DFT results

[DFT (PBEsol)] wurtzite MgTe [P63mc], +3% uniaxial strain along [1-100]: lowest optical phonon at the zone centre (negative if imaginary) = 36.22 cm⁻¹, mean electronic relative permittivity = 5.588, long-wavelength refractive index (mean over directions) = 2.364
[DFT (r2SCAN)] TaWMoS6, sheet, +1.2% biaxial strain in its plane: mean distance to the nearest neighbour = 2.423 Å, height between the outermost atoms = 3.083 Å, shortest distance from Ta to its first shell of neighbours = 2.450 Å, longest distance from Ta to its first shell of neighbours = 2.489 Å
[DFT (PBEsol)] monoclinic sodium hydroxide, biaxially strained by +2.25% in the (010) plane, cell otherwise fixed: computed band gap = 2.80 eV
[DFT (PBEsol)] Cd2HgZnSe4 [Cm] (remark: doubtful: it includes the strain energy of another functional's geometry): formation energy = -0.47 eV per atom
[DFT (PBEsol)] TaSe2, sheet, +1.5% uniaxial strain along a shortest lattice vector: work function = 5.45 eV
[DFT (PBEsol)] ordered Ti0.5Zr0.5O2 [R-3m], under 9 GPa: computed smallest direct gap = 1.931 eV [experiment: Ti0.5Zr0.5O2 (alloy, Pbcn) at ambient pressure: band gap 3.65 eV (diffuse reflectance at room temperature)]
[DFT (r2SCAN)] CaMg2Bi2 [P-3m1], +3% uniaxial strain along [0001]: lattice constant a = 4.722 Å, lattice constant c = 7.937 Å, density = 5.490 g/cm³, mean distance to the nearest neighbour = 2.999 Å, shortest distance from Ca to its first shell of neighbours = 3.351 Å, longest distance from Ca to its first shell of neighbours = 3.351 Å [experiment: unstrained CaMg2Bi2 (Al2CaSi2 type, P-3m1): density 5.8 g/cm³ (direct density measurement); unstrained CaMg2Bi2 (trigonal CaAl2Si2-type, P-3m1): a = 4.724 Å (300 K, powder XRD)]
[DFT (PBEsol)] HfWO4 [Pc], under 4 GPa: density of states within about 0.4 eV of the Fermi level = 0.324 states/eV per atom
[DFT (PBEsol)] ordered Cd0.75Zn0.25S [P-43m], using the Cd3ZnSe4 cell parameters: shear modulus (Hill average) = 21.93 GPa, Young's modulus (Hill average) = 53.94 GPa, elastic constant C11 = 53.09 GPa, elastic constant C12 = 23.36 GPa, elastic constant C44 = 28.47 GPa
[DFT (r2SCAN)] Zr2N2O [I4/mmm]: volume = 17.8 Å³ per atom
[revTPSS] TaGe [F-43m]: density of states within about 0.2 eV of the Fermi level = 0.777 states/eV per atom, mean Fermi velocity = 4.025 10⁵ m/s
[DFT (r2SCAN)] EuBaHfTiO6 [F-43m], -1% biaxial strain in the (001) plane: largest spin moment on one atom = 6.509 μB
[DFT (PBEsol)] MoSSe, 2D form, biaxial strain ε∥ = -1%: computed smallest direct gap = 1.824 eV
[MS2] NbGeC2 [P3m1]: density of states within about 0.4 eV of the Fermi level = 0.208 states/eV per atom
[WC] AgInW2O8 [P2]: computed smallest direct gap = 1.331 eV [experiment: AgInW2O8 (P2/c): band gap 3.12 eV (nanostructure, UV-vis diffuse reflectance)]
[DFT (r2SCAN)] CsCl-type cesium bromide [Pm-3m]: computed smallest direct gap = 5.188 eV [experiment: band gap 7.3 eV (CsCl type, mostly low-temperature values)]
[DFT (PBEsol)] Fe2PtNi9 [P4/mmm]: computed band gap = 0.00 eV
[DFT (PBEsol)] ZnSn2PbO4 [I4mm]: mean electron effective mass = 0.46 electron masses
[PW91] spinel Sc2MnS4, uniaxial strain ε = -1.6% along [001]: largest spin moment on one atom = 4.480 μB [experiment: unstrained Sc2MnS4 (cubic spinel, Fd-3m): ordered moment 5.27 μB (single crystal, for Mn, 1.38 K, single-crystal neutron diffraction refinement)]
[mBJ] Ge5Si [Imm2], biaxially strained by -0.75% in the (001) plane (remark: doubtful): mean electron effective mass = 0.15 electron masses
[DFT-LDA] AlN [F-43m]: energy relative to the wurtzite structure = 22.73 meV/atom
[MS2] HAlS2 [Pnma] (remark: doubtful: it includes the strain energy of another functional's geometry): formation energy = -0.81 eV per atom
[DFT-LDA] ordered Ta0.5Nb0.5P [Pc], biaxially strained by +1.5% in the (001) plane, cell otherwise fixed: energy relative to the unstrained cell = 11.06 meV/atom, mean in-plane stress, positive in tension = 7.750 GPa
[WC] AuSbTe2 [R3m], biaxially strained by -1.5% in the (0001) plane: density of states within about 0.2 eV of the Fermi level = 0.602 states/eV per atom, mean Fermi velocity = 8.063 10⁵ m/s